Simulation summary

According to r2SCAN+rVV10, monoclinic C2H10F7N2Ta (C2/c) has a theoretical minimum direct energy gap of 6.17 eV and a theoretical energy gap including spin-orbit interaction of 6.01 eV. As measured, Na2PdC2 (P-3m1) has a smallest direct gap of 2.09 eV (powder, diffuse reflectance). At the r²SCAN level, Na2PdC2 (P-3m1) shows a r2SCAN-calculated gap in the absence of spin-orbit effects of 1.02 eV.